Calculated properties

Al<sub>5</sub>Cu<sub>3</sub> (Pm), -3.6% biaxial strain in (001), no Poisson relaxation by DFT-LDA -> calculated energy band gap 0.00 eV
ordered Hf<sub>0.5</sub>Ti<sub>0.5</sub>Si (P2<sub>1</sub>/m), -0.8% uniaxial deformation along [001] by DFT (PBEsol) -> length of lattice vector a 5.106 Å, unit-cell edge length b 3.697 Å, unit-cell edge length c 6.620 Å, mass density 7.511 g/cc, avg. NN distance r<sub>NN</sub> 2.517 Å, shortest Ti–neighbor distance in the first coordination shell 2.575 Å
AlGaBN<sub>3</sub> (P3m1) by PET-MAD-S 1.6 (machine-learned potential) -> average volume per atom 9.3 A^3/atom
MoNb<sub>2</sub>TiN<sub>4</sub> (P3m1), biaxially strained by -1% in the (11-20) plane by PET-MAD-S 1.6 (machine-learned potential) -> E<sub>strain</sub> 3.590 meV atom⁻¹, direction-averaged in-plane stress σ<sub>ip</sub> (positive for tension) -5.639 GPa
2H-WSe2 (P63/mmc) by optB88-vdW -> average volume per atom 21.3 A^3/atom; vs lab value: volume 20.15 Å³/atom (diffraction)
θ-Ga<sub>2</sub>Cu, biaxially strained by -2.25% in the (001) plane by DFT (PBEsol) (remark: doubtful) -> E<sub>strain</sub> 8.380 meV atom⁻¹
WHfO<sub>5</sub> (Pm), +2.4% uniaxial deformation along [001] by DFT (PBEsol) -> average volume per atom 13.8 A^3/atom
AlLuLa<sub>2</sub>O<sub>6</sub> (C2/m) by r2SCAN meta-GGA -> average volume per atom 12.8 A^3/atom
AlBPSb (R3m), with the lattice vectors of GaBPSb by PBEsol+D3(BJ) (remark: without LO-TO splitting) -> highest Γ-point phonon frequency 714 cm-1
Al<sub>2</sub>GaIn<sub>2</sub>Sb<sub>5</sub> (R3m), -0.5% uniaxial deformation along [1-100] by DFT (PBE) -> average transverse strain 0.140 %
Ni<sub>5</sub>Pt<sub>4</sub>Fe<sub>2</sub>Mn (Pmmm) by PET-OMat-S (machine-learned potential) -> ΔH<sub>f</sub> -0.22 eV/atom
La<sub>2</sub>MgO<sub>4</sub> (I4/mmm), +1.6% biaxial strain in (001), no Poisson relaxation by LDA (VWN) (remark: doubtful) -> direction-averaged hole mass m<sub>h</sub> (harmonic mean) 1.932 mₑ
Zn6S4SeTe (P3m1) by SevenNet-0 (machine-learned potential) -> average volume per atom 22.2 A^3/atom
Ag<sub>2</sub>TaW (Imm2), under 3 GPa pressure by DFT-LDA -> calculated energy band gap 0.00 eV
Fe5Ag5C2 (F-43m) by DFT (PBE) -> net spin moment 0.55 μB/atom
CoMnLa<sub>2</sub>Si<sub>2</sub> (P-4m2) by SevenNet-0 (machine-learned potential) (remark: without LO-TO splitting) -> highest Γ-point phonon frequency 364 cm-1